We ran CHGNet 0.3.0 (machine-learned potential) on nickel (Ni) and found that its polycrystalline P-wave velocity is 5.826 km/s, its polycrystalline shear wave velocity is 2.753 km/s and its Debye temperature (elastic) is 417.9 K. In experiments on it, the longitudinal speed of sound is 5.6 km/s (isotropic), the transverse speed of sound is 2.96 km/s (293 K, isotropic solid) and the Debye temperature is 375 K (coarse-grained).
We ran PET-OMat-S (machine-learned potential) on indium nitride (InN) (under biaxial strain of +1.5% in the (10-10) plane, other dimensions fixed) (remark: without LO-TO splitting) and found that its highest-frequency Γ mode without LO–TO splitting is 508 cm-1. Experiment gives InN (F-43m) a highest zone-centre phonon of 457 cm⁻¹ (film, Raman scattering).
When TaZn2 (Fd-3m) (on the lattice of MgZn2) is calculated with PBEsol, the computed bandgap is 0.00 eV.
We ran PBE on TlMgLaMoO6 (F-43m) (on the lattice of KMgLaMoO6) and found that its computed bandgap is 1.08 eV.
We ran PBE+D3(BJ) on cadmium chloride (CdCl2) (R-3m) (+1% axial strain in the [11-20] direction) and found that its lowest q = 0 optical phonon frequency ν_opt (minus sign if imaginary) is 125.6 cm-1, its average high-frequency dielectric constant is 3.469 and its n_∞ (orientational average) is 1.863. As measured, unstrained CdCl2 (R-3m) has a refractive index of 1.714 (at 589 nm, least principal value).
We ran PBEsol on Li13Sn5 (P-3m1) (+1.6% axial strain in the [1-100] direction) and found that its mean atomic volume is 17.7 Å³ per atom. When unstrained Li13Sn5 (P-3m1) is measured, the volume is 18.20 Å³/atom (diffraction).
We ran PBE on tetragonal diiron arsenide (P4/nmm) (-0.75% (001) biaxial strain) and found that its magnetization M is 1.09 μ_B/atom.
When GeBi2Te4 (R3m) is calculated with rev-vdW-DF2 (remark: doubtful: it includes the strain energy of another functional's geometry), the formation energy is -0.18 eV per atom. When GeBi2Te4 (R-3m) is measured, the formation enthalpy is -149.8 kJ/mol (powder, 298 K, EMF of concentration cells).